[r²SCAN] higher manganese silicide Mn4Si7, -0.8% strain applied along the [001] axis: volume = 11.5 Å³ per atom; vs experiment: unstrained Mn4Si7 (P-4c2): volume = 12.12 Å³/atom (diffraction)
[PET-OMat-S (machine-learned potential)] Nb5Ir7 in Pmm2, +1.2% biaxial strain in the (001) plane: volume = 16.2 Å³ per atom
[TPSS] AuSc2 in I4/mmm: volume = 21.3 Å³ per atom
[MACE-MPA-0 (machine-learned potential)] Pb7S5SeTe in R3m: volume = 28.8 Å³ per atom